Calculated properties

r2SCAN+rVV10 run on WO2F2 (Cmcm) (remark: doubtful) finished: computed energy gap = 3.24 eV
SevenNet-0 (machine-learned potential) run on RhW₃ (No. 223) finished: heat of formation = -0.14 eV/atom
DD-r2SCANH run on NOSb (No. 9), (001)-plane biaxial strain: +1%, cell clamped out of plane finished: computed energy gap = 3.70 eV
MACE-MPA-0 (machine-learned potential) run on AuBCuGaO₄ (No. 82) finished: lowest zone-centre optic mode frequency (negative when imaginary) = -56.52 cm-1
PBEsol+DMFT run on CrFe₂NZn (No. 123) finished: maximum long-time d-shell magnetic moment in the paramagnetic phase = 1.590 μ_B, maximum equal-time d-shell moment = 2.543 μ_B, effective mass enhancement = 3.470
MACE-MPA-0 (machine-learned potential) run on MoTiZn₄ (No. 123) (remark: doubtful: it relaxed to a cell whose proportions differ from the given one's by over 8%) finished: bulk modulus B0 = 129 GPa
MACE-MPA-0 (machine-learned potential) run on O₄PbZr (No. 109) finished: modulus of rigidity (Hill average) = 60.27 GPa, Young's modulus (Voigt–Reuss–Hill average) = 159.0 GPa, elastic constant C11 = 294.4 GPa, elastic constant C12 = 5.41 GPa, elastic constant C13 = 117.4 GPa, elastic constant C33 = 272.9 GPa
DFT-PBEsol run on Al5PAs2Sb2 (Imm2) finished: heat of formation = -0.29 eV/atom
DFT-HSE06 run on Zr2PtSi2 (Immm) finished: atomic volume = 16.8 Å^3/atom
AM05 run on Mg₂Pb₃ (No. 166) (remark: doubtful) finished: DOS within ~0.2 eV of EF = 0.504 states/eV per atom
HISS+SOC run on In₂Te (No. 166), at 8 gigapascals finished: computed energy gap = 0.00 eV
DFT-HSE06 run on MgGeN2 (R3m) finished: computed energy gap = 1.47 eV; vs experiment: MgGeN2 (Pna21): band gap = 4.28 eV (film, optical transmittance)
DFT-PBEsol run on Ca₂MgN₂ (No. 12), (001) biaxial strain, ε = +1% finished: elastic strain energy = 1.623 meV/atom, mean biaxial stress (tension positive) = 1.509 GPa
DFT-r2SCAN run on AlB₂InN₄ (No. 6), keeping the GaAlB₂N₄ lattice finished: computed Eg (direct) = 3.156 eV
TPSS run on AsPdSc (No. 62) (remark: doubtful: it includes the strain energy of another functional's geometry) finished: heat of formation = -1.14 eV/atom
DFT-HSE06 run on Al₃AsP₂ (No. 44), (001) biaxial strain, ε = +0.8% finished: computed energy gap = 2.14 eV